Computed values

LiBiF6 (space group R-3, no. 148); PBE; volume: 15.3 Å³/atom [experiment: volume 13.55 Å³/atom (diffraction)]
CsLiF2 (space group Ima2); HSE06; calculated least direct gap: 8.38 eV
Mg2ZnSb2 (space group P3m1, no. 156); r2SCAN+rVV10; shear modulus: 23 GPa; Young's modulus: 60 GPa
Li3Fe5S8 (space group P1); r2SCAN; formation energy: -0.83 eV/atom